First-principles data

We ran PET-OMat-S (machine-learned potential) on Cr4Co2CAs (P-3m1) (on the lattice of Cr4Zn2CAs) and found that its elastic constant C<sub>44</sub> is 41.43 GPa, its Poisson's ratio (Hill) is 0.377, its polycrystalline longitudinal sound velocity is 4.715 km s⁻¹, its aggregate shear-wave velocity V<sub>S</sub> is 2.097 km s⁻¹ and its elastic-constant Debye temperature T<sub>D</sub> is 305.2 K.
We ran DFT-LDA on rhombohedral BaLi<sub>4</sub>As<sub>2</sub> (R-3m, rhombohedral) and found that its electron band mass is 0.39 m0.
We ran PET-MAD-S 1.6 (machine-learned potential) on tetragonal Ti<sub>2</sub>Nb<sub>3</sub>Ru<sub>5</sub> (P4/mmm, tetragonal) and found that its V/N is 15.5 Å^3/atom.
When Cd5BeS5Te (P3m1) is calculated with M08-HX, the calculated energy gap is 2.85 eV.
When HfSnS3Se (Cm) (-0.8% uniaxial strain along [010]) is calculated with HSE06+D3(BJ), the calculated E<sub>g</sub>^dir is 1.169 eV.
When tetragonal Hf<sub>4</sub>MnPd<sub>3</sub> (P4/mmm, tetragonal) is calculated with BEEF-vdW, the enthalpy of formation is -0.52 eV per atom.
We ran PET-OMAD-S (machine-learned potential) on orthorhombic HfZr<sub>2</sub>N<sub>2</sub> (Immm, orthorhombic) and found that its enthalpy of formation is -1.66 eV per atom.
When monoclinic SnGeS<sub>2</sub>Se<sub>2</sub> (Cm, monoclinic) (+2% biaxial strain in the (100) plane, other dimensions held) is calculated with r2SCAN meta-GGA, the calculated E<sub>g</sub>^dir is 0.942 eV.
We ran HSE06 hybrid DFT on chalcopyrite AgInS<sub>2</sub> (-1.5% uniaxial strain along [110], other dimensions held) and found that its ⟨d<sub>NN</sub>⟩ is 2.489 Å, its smallest first-neighbour distance of sulfur is 2.465 Å and its longest center-to-vertex distance in the S coordination polyhedron is 2.562 Å.
When PdNi2 (P-3m1) (+0.75% biaxial strain in the (0001) plane) is calculated with rSCAN, the density of states within about 0.2 eV of the Fermi energy is 1.230 states/eV per atom, the avg. Fermi velocity v<sub>F</sub> is 3.065 10⁵ m/s, the electron spin polarization in an energy window around E<sub>F</sub> is -75.68 % and the maximum local spin moment is 0.909 μ_B.
When tetragonal Na<sub>2</sub>MgH<sub>4</sub> (I4/mmm, tetragonal) is calculated with r2SCAN meta-GGA (remark: doubtful), the hole effective mass (harmonic mean over directions) is 1.040 m0.
When tetragonal LiAgCrO<sub>4</sub> (I-4, tetragonal) is calculated with GW (G0W0@HSE06), the strong-absorption onset (α = 10 μm⁻¹) is 4.726 eV, the R at 589 nm is 10.90 %, the RI at 589 nm is 1.986, the optical constant k at λ = 589 nm is 0.000, the RI at 193 nm is 1.994 and the optical constant k at λ = 193 nm is 0.456.
When orthorhombic W<sub>4</sub>VB<sub>6</sub> (Cmmm, orthorhombic) (on the lattice of Ta4VB6) is calculated with r2SCAN meta-GGA, the ⟨d<sub>NN</sub>⟩ is 2.068 Å and the ⟨d⟩ from the W site to its 7 NNs is 2.393 Å.
When orthorhombic AlRhCu<sub>2</sub>Ni<sub>2</sub> (Imm2, orthorhombic) is calculated with optB88-vdW (remark: doubtful: the average over energy may be far from the value at the Fermi level itself, and can even change the other way), the density of states within about 0.2 eV of the Fermi energy is 0.823 states/eV per atom.
When orthorhombic Ni<sub>3</sub>Ag (Pmm2, orthorhombic) is calculated with DFT (PBEsol), the enthalpy of formation is 0.25 eV per atom.
When monoclinic BaGeAs<sub>2</sub>O<sub>8</sub> (C2/m, monoclinic) is calculated with r2SCAN meta-GGA, the Voigt–Reuss–Hill shear modulus is 45.98 GPa, the E<sub>Hill</sub> is 113.0 GPa, the Poisson's ratio (Hill) is 0.229, the polycrystalline longitudinal sound velocity is 5.213 km s⁻¹ and the aggregate shear-wave velocity V<sub>S</sub> is 3.091 km s⁻¹.
We ran HISS on tetragonal CaY<sub>2</sub>GaO (P4/mmm, tetragonal) and found that its density of states within about 0.2 eV of the Fermi energy is 0.317 states/eV per atom.
When tetragonal Au<sub>2</sub>AgSb (P4/mmm, tetragonal) is calculated with r2SCAN meta-GGA, the V/N is 19.4 Å^3/atom.
We ran DFT (PBEsol) on TaMoSi2C4 (P3m1) (P3m1 order with 40% unlike pairs) and found that its density of states within about 0.4 eV of the Fermi energy is 0.441 states/eV per atom and its total energy with respect to the P3m1 configuration with 20% unlike-atom pairs is 104.3 meV per atom.
We ran SevenNet-0 (machine-learned potential) on monoclinic Li<sub>4</sub>Si<sub>2</sub>S<sub>5</sub>O (Cm, monoclinic) and found that its V/N is 18.2 Å^3/atom.
We ran optB86b-vdW on monoclinic NbSTe (Cm, monoclinic) (at 3 GPa) (remark: doubtful: the average over energy may be far from the value at the Fermi level itself, and can even change the other way) and found that its density of states within about 0.4 eV of the Fermi energy is 0.703 states/eV per atom.
When rhombohedral Ga<sub>2</sub>AlB<sub>2</sub>P<sub>5</sub> (R3m, rhombohedral) (R3m order with 36% unlike pairs) is calculated with GAM (remark: doubtful: it includes the strain energy of another functional's geometry), the total energy with respect to the R3m configuration with 14% unlike-atom pairs is 4.926 meV per atom.
We ran r2SCAN meta-GGA on trigonal CoCu<sub>3</sub>Sn<sub>4</sub> (P-3m1, trigonal) and found that its elastic constant C<sub>33</sub> is 156.9 GPa, its elastic constant C<sub>44</sub> is 66.54 GPa, its Poisson's ratio (Hill) is 0.318, its polycrystalline longitudinal sound velocity is 4.318 km s⁻¹, its aggregate shear-wave velocity V<sub>S</sub> is 2.229 km s⁻¹ and its elastic-constant Debye temperature T<sub>D</sub> is 283.3 K.
When trigonal ZrTi<sub>5</sub>C<sub>4</sub> (P3m1, trigonal) is calculated with MACE-MPA-0 (machine-learned potential), the V/N is 13.1 Å^3/atom.
We ran DFT (PBEsol) on monoclinic LaYO<sub>3</sub> (P2/c, monoclinic) and found that its electron band mass is 1.81 m0.
When C14H14N4O6 (P-1) (at 0.5 GPa) is calculated with HSE06+D3, the V/N is 8.7 Å^3/atom. Experimentally, C14H14N4O6 (P-1) at ambient pressure has a volume of 9.08 Å³/atom (100 K, diffraction).
We ran r2SCAN meta-GGA on trigonal AuAgCl<sub>6</sub> (P312, trigonal) and found that its enthalpy of formation is -0.32 eV per atom.
We ran PET-OMat-S (machine-learned potential) on rhombohedral Mn<sub>2</sub>Fe<sub>3</sub>Ni<sub>3</sub> (R-3m, rhombohedral) and found that its enthalpy of formation is 0.03 eV per atom.
We ran PBEsol+SOC on W and found that its density of states within about 0.4 eV of the Fermi energy is 0.474 states/eV per atom.
When trigonal Pd<sub>2</sub>Sn<sub>3</sub> (P-3m1, trigonal) is calculated with DFT (PBEsol), the density of states within about 0.2 eV of the Fermi energy is 0.453 states/eV per atom.
When tetragonal Cd<sub>3</sub>ZnS<sub>3</sub>Se (P4/mmm, tetragonal) is calculated with PET-MAD-S 1.6 (machine-learned potential), the bulk modulus K is 81 GPa.
When monoclinic Ga<sub>3</sub>AlN<sub>3</sub>Sb (Pm, monoclinic) is calculated with r2SCAN+D4, the density of states within about 0.2 eV of the Fermi energy is 0.164 states/eV per atom.